DFT results

1. ZnO: WC volume 11.9 Å3/atom [observed: volume 11.90 Å³/atom (298 K, diffraction)]
2. AlBN2 in R3m, rhombohedral, +1.5% (0001) biaxial strain: PBEsol elastic stiffness c33 648.1 GPa, elastic stiffness c44 120.7 GPa, energy difference ΔE with respect to the unstrained lattice 6.492 meV/atom, mean biaxial stress (tension positive) 8.383 GPa, polycrystalline Poisson's ratio ν (Hill average) 0.262, longitudinal wave speed cL in a polycrystal 11.17 km s⁻¹
3. rock-salt BaSe in Fm-3m: TASK hole eff. mass (directional harmonic avg.) 0.566 mₑ
4. Y2InN3 in P-3m1, trigonal: PBE computed min. direct gap 2.007 eV
5. Au2InSn in P-6m2, hexagonal, lattice parameters set to Au2AgSn values: r2SCAN basal-plane ρe-ph at 300 K 9.441 uOhm cm, ρph(300 K) along c 15.28 uOhm cm, electron-phonon coupling parameter 0.443, conduction-electron mean free path at 300 K 11.75 nm
6. LiMgAs in F-43m: PBEsol (remark: without LO-TO splitting) highest optical phonon frequency at Γ 326 cm-1
7. CsYTe2 in R-3m, rhombohedral: r2SCAN hole eff. mass (directional harmonic avg.) 0.361 mₑ
8. LiGa in Fd-3m, cubic, -1% (001) biaxial strain: PBEsol (remark: without LO-TO splitting) highest optical phonon frequency at Γ 372 cm-1
9. Na2Te in Fm-3m, cubic, -0.8% [110] uniaxial strain: HSE06@PBE computed min. direct gap 2.831 eV
10. RhAl3 in Pm-3m, cubic: PBEsol bulk elastic modulus 147 GPa
11. wurtzite ZnS in P63mc, +1.5% biaxial strain in the (0001) plane: Stillinger-Weber (force field) energy difference ΔE with respect to the unstrained lattice 2.498 meV/atom, mean biaxial stress (tension positive) 1.359 GPa
12. ScAlAs2 in P3m1, trigonal: PBEsol elastic stiffness c33 92.58 GPa, elastic stiffness c44 6.75 GPa, polycrystalline Poisson's ratio ν (Hill average) 0.406, longitudinal wave speed cL in a polycrystal 4.681 km s⁻¹, shear sound speed (polycrystalline) 1.863 km s⁻¹, elastic Debye temperature θD 213.8 K
13. YCu in Pm-3m, cubic: PBEsol conduction-electron mean free path at 300 K 6.710 nm
14. ScInAlN3 in P3m1, trigonal: PBEsol bulk elastic modulus 213 GPa
15. TiNbC2 in P4/mmm, tetragonal, (1,1) superlattice: PBEsol volume 10.5 Å3/atom
16. ZrHfN2 in R-3m, rhombohedral, lattice parameters set to ZrTiN2 values: PBEsol elastic stiffness c13 316.9 GPa, elastic stiffness c33 579.3 GPa, elastic stiffness c44 297.8 GPa, polycrystalline Poisson's ratio ν (Hill average) 0.282, longitudinal wave speed cL in a polycrystal 7.625 km s⁻¹, shear sound speed (polycrystalline) 4.199 km s⁻¹
17. rock-salt PbSe in Fm-3m: PBEsol κl,avg (300 K) 1.918 W/m-K, average lattice thermal conductivity of the isotopically pure crystal at 300 K 1.928 W/m-K [observed: thermal conductivity 2 W/(m K) (300 K)]
18. nickeline (NiAs), -1% (11-20) biaxial strain: r2SCAN computed energy gap 0.00 eV [observed: unstrained NiAs (niccolite, P63/mmc): band gap 0 eV (metallic, no gap)]
19. β-cristobalite SiO2 in I-42d, tetragonal, +1.5% (001) biaxial strain: PBEsol volume 15.5 Å3/atom [observed: unstrained SiO2 (P3121): volume 12.58 Å³/atom (diffraction)]
20. zinc-blende GaAs in F-43m, -1.2% biaxial strain in the (001) plane: Tersoff (force field) volume 22.2 Å3/atom [observed: unstrained GaAs (F-43m): volume 22.59 Å³/atom (diffraction)]
21. A15 V3Ir in Pm-3n: PET-OMAD-S (machine-learned potential) volume 13.2 Å3/atom [observed: volume 13.70 Å³/atom (diffraction)]
22. MoB in P-6m2: r2SCAN DOS within ~0.2 eV of EF 0.899 states/eV per atom, mean carrier speed at the Fermi energy 4.236 10⁵ m/s
23. NaN3 in R-3m, at 9 GPa: HSE06@PBE computed energy gap 4.83 eV
24. AlBP2 in R3m, +0.8% uniaxial strain along [0001]: PET-MAD-S 1.6 (machine-learned potential) min. optical phonon freq. at Γ (imag. as negative) 146.1 cm-1